DFT results

LDA predicts that a sheet of CdO (-2.4% biaxial strain in its plane) has an E_vac − EF of 4.10 eV.
In experiments on unstrained Ga0.5In0.5Sb (alloy, F-43m), the band gap is 0.34 eV. PBEsol predicts that CuPt-ordered InGaSb2 (R3m) (+2% uniaxial strain along [11-20], other dimensions held) has a calculated band-gap energy of 0.00 eV.
PBE predicts that cubic Ca2ZrFeO6 (Fm-3m) (remark: doubtful) has a magnetic moment of 0.20 Bohr magnetons per atom.
r2SCAN+D3(BJ) predicts that trigonal Mo4SSe7 (P3m1) has a formation energy per atom of -0.79 eV per atom.
PBE+D3(BJ) predicts that trigonal Ga4SeS3 (P3m1) (+2.4% biaxial strain in the (0001) plane) (remark: doubtful) has an E_strained − E_unstrained of 9.194 meV atom⁻¹.
LDA gives trigonal HfTiTaN3 (P-3m1) (+1.5% biaxial strain in the (0001) plane) (remark: doubtful) an E_strained − E_unstrained of 6.918 meV atom⁻¹.
PBEsol predicts that Cu2ZnSnS4 (I-4) (+1.5% uniaxial strain along [001], other dimensions held) has an E_strained − E_unstrained of 1.234 meV atom⁻¹ and a uniaxial tensile stress (negative in compression) of 1.546 GPa.
RPBE predicts that SbAlP2 (P-4m2) has a V/N of 26.2 A^3/atom.
PET-OMat-S (machine-learned potential) gives Ge2SbAsTe5 (P3m1) (remark: doubtful: it includes the strain energy of another functional's geometry) a formation energy per atom of -0.07 eV per atom.
r²SCAN predicts that tetragonal CaTa2O6 (P4_2/mnm) has a hole conductivity effective mass (directional harmonic mean) of 2.441 mₑ.
PBEsol predicts that an isolated sheet of WSTe (+1% biaxial strain in its plane) (remark: doubtful) has an electron affinity of 3.13 eV.
PBE+D3(BJ) gives rhombohedral LiAlS2 (R3m) a c33 of 71.00 GPa and a c44 of 13.75 GPa.
PBE predicts that BaSrTi2O6 (P4/mmm) (P4/mmm order with 67% unlike pairs) has a V/N of 12.7 A^3/atom.
PBEsol gives orthorhombic ZrNbCrN3 (Imm2) a mean density of states in a window of roughly ±0.2 eV centred on EF of 0.455 states/eV per atom, a spin polarization near EF of 6.48 % and a largest local magnetic moment (spin contribution) of 2.284 Bohr magnetons.
MACE-MPA-0+D3(BJ) (machine-learned potential) gives rhombohedral YSc4N5 (R-3m) (+0.5% uniaxial strain along [0001]) an E_strained − E_unstrained of 0.366 meV atom⁻¹ and a uniaxial tensile stress (negative in compression) of 1.977 GPa.
EAM (force field) predicts that TaWMo (Fmm2) (+1.5% biaxial strain in the (001) plane) has an E_strained − E_unstrained of 9.416 meV atom⁻¹ and an average of the two in-plane principal stresses (tension taken as positive) of 5.954 GPa.
rigid-ion Morse (force field) gives orthorhombic CaZn3O4 (Amm2) (+2% biaxial strain in the (010) plane) an E_strained − E_unstrained of 6.006 meV atom⁻¹ and an average of the two in-plane principal stresses (tension taken as positive) of 3.448 GPa.
PBE+D3(BJ) gives trigonal Ga4Te2SeS (P3m1) a formation energy per atom of -0.42 eV per atom.
Measurements on TiO2 (I41/amd) find a volume of 12.01 Å³/atom (diffraction). SevenNet-l3i5 (machine-learned potential) predicts that anatase TiO2 (I4_1/amd) has a V/N of 11.7 A^3/atom.
PET-OMAD-S+D3(BJ) (machine-learned potential) predicts that TaVO5 (Pmn21) (+0.8% biaxial strain in the (010) plane) has a lowest ω_opt(Γ) (< 0 if imaginary) of 11.66 cm-1.
PBE+D3(BJ) predicts that VW2MoS8 (P-6m2) (on the lattice of NbW2MoS8) has a magnetic moment of 0.07 Bohr magnetons per atom.
Experimentally, CoSi2 (Fm-3m) has a bulk modulus of 158 GPa (298 K, 660 Å film on Si(100), from fitted C11 and C12, Brillouin scattering). GFN1-xTB (tight binding) gives CaF2-type CoSi2 a compression modulus of 174 GPa.
PBEsol predicts that rhombohedral Hf4ZrN5 (R-3m) has a V/N of 11.4 A^3/atom.
PBEsol gives orthorhombic In4Te2SeS (Fmm2) (at 2 GPa) a longest In–X distance (X = first-shell neighbor) of 3.447 Å and a ΔV/V0 of -7.351 %.